According to DFT-HSE06, Cd$_2$MgO$_6$Zn$_3$ (space group P3m1) has a computed widest gap near the Fermi level of 1.740 eV and a computed gap between filled and empty levels of 1.740 eV.
According to DFT-r2SCAN, Cd$_3$HgS$_4$ (space group Cm) has a hole mass (harmonic mean over directions) of 0.315 m_e.
According to DFT-r2SCAN, Al3Ga3As4Sb2 (space group Cm) has a shortest distance between two atoms of 2.460 Å.
According to vdW-DF2, a two-dimensional (2D) nanosheet of CdI2-type HfS$_2$ (1 monolayer) has a cleavage energy of 0.29 J/m².
According to DFT (LDA), a neutral interstitial hydrogen atom (H$_\text{i}$) in BaNbO$_3$ (space group P6$_3$/mmc) (30 atoms per supercell, pure elements as reference) has a formation energy of 0.90 eV.
At the DFT-PBEsol level, the (010) surface of GeSi$_2$ (space group Imma) (17.5 Å layer with hydrogen surface passivation) shows a distance between the film's outermost nuclei other than H of 15.58 Å and a shortest distance between two atoms other than H of 2.350 Å.
At the DFT-PBE level, the (010) surface of BaIP (space group Cc) (12.7 Å thin film) (remark: doubtful: the cells may differ in a second way, such as a distortion that only some of them made, so their differences needn't come from the stated change) shows a mean distance to the nearest neighbour of 2.847 Å, a distance between the film's outermost nuclei of 13.14 Å and a shortest distance between two atoms of 2.068 Å.
At the PBEsol0 level, the (100) surface of PbFCl-type OSZr (14.4 Å thin film) shows an electron affinity of 4.16 eV.
According to DFT-PBEsol, InN$_2$Sc (space group I4$_1$/amd) has a lattice constant a of 4.574 Å, a lattice constant c of 9.064 Å, a density of 6.576 g/cm³, a mean distance to the nearest neighbour of 2.227 Å and a shortest distance between two atoms of 2.207 Å.
According to DFT-r2SCAN, a neutral Zr vacancy (next to 2 C and 4 N) in Zr4CN3 (space group C2/m) (32-atom cell) has a mean outward shift of the defect site's first shell of neighbours of 0.105 Å and a largest shift of a host atom of 0.140 Å.
At the DFT-PBE level, the (110) surface of InP (8.4 Å thin film) shows a mean distance to the nearest neighbour of 2.554 Å, a distance between the film's outermost nuclei of 6.803 Å and a shortest distance between two atoms of 2.544 Å.
According to r2SCAN+rVV10, substitutional iron on the cobalt site (Fe$_\text{Co}$) in CoGa$_5$Y (space group P4/mmm) (1 in every 4 substituted) has a substitution energy of 0.71 eV.
At the PBEsol+D3(BJ) level, CdSe$_5$Zn$_4$ (space group Cm) shows a computed widest gap near the Fermi level of 0.795 eV and a computed gap between filled and empty levels of 0.795 eV. In experiments on Cd0.2Zn0.8Se (alloy, zincblende, F-43m), the band gap is 2.37 eV (film, 300 K, spectroscopic ellipsometry).
At the DFT-PBEsol level, the (100) surface of YTiGe (space group P4/nmm) (8.0 Å film) shows a work function of 3.52 eV.
At the PET-MAD-S 1.6 (machine-learned potential) level, a neutral missing tungsten atom (v$_\text{W}$) in CuW (space group P4/mmm) (32-atom host supercell, Cu-rich regime) shows a formation energy of 2.28 eV.
At the TPSS level, AlInO$_6$Sc$_2$ (space group Cm) (remark: doubtful: it includes the strain energy of another functional's geometry) shows an energy of mixing from ScAlO3 and ScInO3 in the C2/m structure of 52.05 meV/atom.
At the HSE06@PBE level, CdIn$_2$Se$_4$ (space group Aem2) shows a computed band gap of 1.49 eV. Measurements on CdIn2Se4 (P-42m) find a band gap of 1.55 eV (photocurrent spectral response in a photoelectrochemical cell).
According to DFT-PBEsol, Ta substituting for Mo (next to 6 Mo and 2 W) in WMo3 (space group Immm) (6.67% Ta) has a lattice constant a of 3.143 Å, a lattice constant b of 4.442 Å, a lattice constant c of 8.904 Å, a mean distance from the doped site to its 8 nearest neighbours of 2.739 Å and a change in volume per atom of 0.608 %.
According to DFT-r2SCAN, the (0001) surface of β-N$_4$Sn$_3$ (space group P6$_3$/m) (3.4 Å thin film) has a mean distance to the nearest neighbour of 2.013 Å, a distance between the film's outermost nuclei of 3.033 Å and a shortest distance between two atoms of 1.999 Å.
According to DFT-r2SCAN, substitutional nitrogen on the oxygen site (N$_\text{O}$) (2-fold site) in CrO$_3$Zr (space group Pnma) (N doping level: 8.33%) (remark: not the ground state) has a lattice constant a of 5.340 Å, a lattice constant b of 8.677 Å, a lattice constant c of 4.975 Å, a mean distance from the doped site to its 2 nearest neighbours of 2.039 Å and a change in volume per atom of -3.485 %.
At the PBE+D3(BJ) level, BrPV (space group P3m1) shows a volume of 18.8 Å³ per atom.
According to MACE-MPA-0 (machine-learned potential), substitutional oxygen on the nitrogen site (O$_\text{N}$) (next to 1 Si) in N$_2$SiZn (space group R3m) (1 in every 14 substituted) has a substitution energy of -2.71 eV.
At the PET-OMat-S (machine-learned potential) level, a neutral interstitial hydrogen atom (H$_\text{i}$) in C$_3$HfNbTa (space group P3m1) (24 atoms per supercell, pure elements as reference) shows a formation energy of 1.39 eV.
At the DFT (LDA) level, a two-dimensional (2D) nanosheet of BrCrS (space group Pmmn) (N = 2 layers) shows an electron affinity of 5.64 eV.
At the Stillinger-Weber (force field) level, Zn2Cd4Se3Te3 (space group Cm) shows a volume of 28.9 Å³ per atom.
According to DFT-PBEsol, substitutional gallium on the silicon site (Ga$_\text{Si}$) (site 1 of 2) in C$_4$NbSi$_2$Ta (space group P3m1) (1 in every 8 substituted) has a density of states within about 0.4 eV of the Fermi level of 0.346 states/eV per atom.
According to DFT-PBE, the (11$\bar{2}$0) surface of C$_2$Nb$_4$PS (space group P$\bar{6}$m2) (5.0 Å thin film) has a mean distance to the nearest neighbour of 2.238 Å, a distance between the film's outermost nuclei of 3.926 Å and a shortest distance between two atoms of 2.126 Å.
According to MACE-MPA-0+D3(BJ) (machine-learned potential), a neutral Sn-on-Se antisite (site 3 of 4) in a sheet of Sn2GeS2Se4 (27-atom cell, from the pure elements) has a formation energy of 0.30 eV.
At the DFT-PBE level, substitutional hafnium on the zirconium site (Hf$_\text{Zr}$) in C16 NiZr$_2$ (1 in every 16 substituted) shows a density of states within about 0.4 eV of the Fermi level of 1.172 states/eV per atom.
At the PBE+D3(BJ) level, I$_2$O$_6$S (space group C2/c) shows a volume of 16.5 Å³ per atom.
At the DFT-PBE level, a neutral W vacancy in WMo (space group Imma) (36-atom cell) shows a density of states within about 0.4 eV of the Fermi level of 0.562 states/eV per atom.
According to DFT-PBEsol, the (010) surface of As$_2$Ga$_3$P (space group Imm2) (11.8 Å thin film) has a mean distance to the nearest neighbour of 2.381 Å, a distance between the film's outermost nuclei of 10.36 Å and a shortest distance between two atoms of 2.328 Å.